PBE predicts that AuCuO2 in R-3m has an average volume per atom of 14.7 Å3/atom. PBE gives hexagonal Rb-Au compound RbAu₅ in P6/mmm an average volume per atom of 22.7 Å3/atom. Measurements on it find a volume of 21.29 Å³/atom (diffraction). PBE+D3(BJ) predicts that PbZrN2 in P3m1 has a heat of formation of -0.56 eV atom⁻¹. CHGNet 0.3.0 (machine-learned potential) predicts that monoclinic ZrTi₂N₃ (zirconium titanium nitride) in C2/m (+2.4% biaxial strain in the (010) plane, other dimensions held) has an energy difference ΔE with respect to the unstrained lattice of 17.87 meV/atom and an average in-plane stress (σ_xx + σ_yy)/2 (tensile > 0) of 10.76 GPa. r2SCAN predicts that hexagonal BaSr₂Co₃O₆ (barium strontium cobalt oxide) in P6₃22 has a net magnetic moment μ of 0.75 μB per atom. PBE predicts that In2GaPAs2 in Cm (-1% uniaxial strain along [001]) has a calculated E_g (direct) of 0.163 eV. PET-MAD-S 1.6 (machine-learned potential) gives orthorhombic PtGe₄ (platinum germanide) in Ccce a heat of formation of -0.05 eV atom⁻¹. PBEsol predicts that orthorhombic Fe-Co-Pt compound Fe₄Co₅Pt in Cmmm (+0.5% uniaxial strain along [001]) has a net magnetic moment μ of 1.93 μB per atom. PW91 gives Li4AsH in I41/a an average electron effective mass of 0.32 m0. PBEsol predicts that α-quartz SiO₂ has a ΔE relative to P1 of -34.14 meV/atom. GFN1-xTB (tight binding) predicts that h-BN in P6₃/mmc has an average volume per atom of 9.2 Å3/atom. In the lab, it shows a volume of 9.04 Å³/atom (diffraction). PBEsol gives hexagonal Ag1 B1 Si1 in P6₃/mmc (at 7.5 GPa) a ΔV/V_0 of -5.750 %. MACE-MPA-0 (machine-learned potential) predicts that monoclinic Co-Au-Ag-Sn compound CoAu₂AgSn₄ in P2/m (+0.5% uniaxial strain along [010]) has an energy difference ΔE with respect to the unstrained lattice of 0.097 meV/atom and a longitudinal stress in uniaxial tension (+) or compression (−) of 0.280 GPa. r2SCAN+rVV10 gives tetragonal Bi1 Mg2 Rb2 Sb1 in P4mm (-1% uniaxial strain along [001]) a calculated E_g (direct) of 1.179 eV. r2SCAN gives monoclinic TaNb₂VC₂ (tantalum niobium vanadium carbide) in Cm (+1.2% uniaxial strain along [100]) a density of electronic states g(E) within roughly 0.2 eV on either side of the Fermi level of 0.310 states/eV per atom, an energy difference ΔE with respect to the unstrained lattice of 0.893 meV/atom and a longitudinal stress in uniaxial tension (+) or compression (−) of 2.126 GPa. LAK predicts that trigonal Ba-Pb-Bi compound BaPb₂Bi₂ in P3̄m1 (remark: doubtful: it relaxed to a cell whose proportions differ from the given one's by over 8%) has a calculated band-gap energy of 0.26 eV.